## Ca2Sb2S5 in P2_1/c
r2SCAN+rVV10 results
bulk elastic modulus: 38 GPa

## Ag2MgGeS4 in I-4
r2SCAN results
LTC in the direction of easiest heat flow at 300 K from the phonon Boltzmann equation at the r2SCAN level: 0.70 W m⁻¹ K⁻¹

## CuPt2S4 in Fd-3m, temperature: 300
r2SCAN results
remark: without scattering by electrons; metallic, and in good metals electrons carry most of the heat; the lattice part leaves out scattering by electrons, so may be too high
LTC in the direction of easiest heat flow at 300 K from the phonon Boltzmann equation at the r2SCAN level: 8.70 W m⁻¹ K⁻¹
direction-averaged phonon thermal conductivity of the isotopically pure crystal at 300 K from the Boltzmann transport equation with r2SCAN: 8.78 W m⁻¹ K⁻¹
BTE-calculated LTC along the a axis at 300 K using r2SCAN: 8.70 W m⁻¹ K⁻¹
lattice thermal cond. κ_latt ∥ b (T = 300 K, r2SCAN, Boltzmann eq.): 8.70 W m⁻¹ K⁻¹
lattice thermal conductivity along [001] at 300 K obtained by solving the BTE with r2SCAN force constants: 8.70 W m⁻¹ K⁻¹

## SrZrGe2O7 in C2
r2SCAN results
volume per atom: 13.9 A^3/atom

## Li5InS4 in P2_1/m
r2SCAN+rVV10 results
shear modulus G: 17 GPa
modulus of elasticity: 45 GPa

## PtAsP in P2_13
r2SCAN+rVV10 results
volume per atom: 16.7 A^3/atom

## MgBe2As2 in P-3m1
HSE06 results
calculated direct gap E_g^dir: 3.15 eV

## ZrSnF6 in P2/c
r2SCAN+rVV10 results
shear modulus G: 27 GPa
modulus of elasticity: 69 GPa

## As2SeS2 in P2_1/c
r2SCAN+rVV10 results
volume per atom: 24.1 A^3/atom

## sulvanite-type Cu3TaTe4, (100)-oriented surface
r2SCAN results
γ_surf: 0.40 J/m²

## In3VO6 in Ia-3, temperature: 300
r2SCAN+U results
Γ_4ph/Γ_total of heat-carrying phonons at 300 K (r2SCAN+U, BTE): 1.9 %
MFP above which phonons contribute half of κ_L at 300 K from the Boltzmann transport equation with r²SCAN+U: 6.2 nm

## NaPdF3 in P-1
r2SCAN results
heat of formation: -2.06 eV atom⁻¹

## scheelite-type BaWO4 in I4_1/a
r2SCAN+U results
Γ_4ph/Γ_total of heat-carrying phonons at 300 K (r2SCAN+U, BTE): 9.1 %

## ScGa2S4 in R-3m
linear response in r2SCAN results
e-ph coupling parameter λ from the r²SCAN meta-GGA: 0.56

## Mg4ZnSe5 in Cmc21, temperature: 900, bands: hse06, carriers: holes, doping: 19
AMSET without the carriers' screening of phonons (r2SCAN's bands fitted to HSE06's, with spin-orbit coupling) results
S (AMSET, p = 10¹⁹ cm⁻³, T = 900 K): 500 uV/K
maximum p-type power factor at 900 K from AMSET: 4.3 μW/(cm K²)
doping-optimised p-type AMSET power factor along the most favourable axis at 900 K: 6.6 μW/(cm K²)
best-to-worst-axis S²σ ratio at 900 K from AMSET, at the hole concentration that maximises the best-axis S²σ: 3.5
peak p-type ZT at 900 K with an assumed lattice thermal conductivity: 0.33

## Mg2Al2Se4S in P-3m1
PBEsol, with the gap widened to HSE06's results
ε_∞ (scissor-corrected to the HSE06 gap): 5.3
static relative permittivity ε_r with the bandgap opened to match HSE06: 10.2

## Zr6P2N in P-62m
r2SCAN results
magnetization M: 0.00 μB per atom

## Sc5Te5Se in C2/m
r2SCAN results
heat of formation: -1.46 eV atom⁻¹

## rhombohedral P
r2SCAN+rVV10 results
volume per atom: 15.8 A^3/atom
measured: P (Cmce): volume = 19.03 Å³/atom (293 K, diffraction)

## Rb2InGe4As7 in P21/m
r2SCAN+rVV10 results
volume per atom: 26.4 A^3/atom

## Cd5SeS4 in Cmc21, wavelength: 850, thickness: 600, diameter: 5, bias: 1.2, gap: HSE06, bands: hse06
AMSET (on HSE06's bands) results
photodiode electron mobility μ_n: 259.2 cm²/Vs
hole mobility in the photodiode: 15.0 cm²/Vs

## Mn2CrSbO6 in P2_1/c
r2SCAN+U results
shear modulus G: 94 GPa
modulus of elasticity: 243 GPa

## Ca5Ag2Bi in I4/mcm, (102)-oriented surface
r2SCAN results
γ_surf: 0.58 J/m²

## Ge2Te3 in C2/m, temperature: 300
Boltzmann equation in r2SCAN+rVV10 results
Tr(κ_L)/3 at 300 K from DFT (r2SCAN) and the Boltzmann transport equation: 0.54 W m⁻¹ K⁻¹
worst-direction phonon thermal conductivity k_ph at 300 K (Boltzmann transport, r2SCAN): 0.32 W m⁻¹ K⁻¹
κ_lat anisotropy (most conductive over least conductive direction) at T = 300 K in r2SCAN with a dispersion correction: 2.01
r2SCAN+vdW average phonon linewidth-to-frequency ratio at 300 K: 2.8 %
coherence fraction κ_C/(κ_P + κ_C) at 300 K from r2SCAN BTE calculations: 12.97 %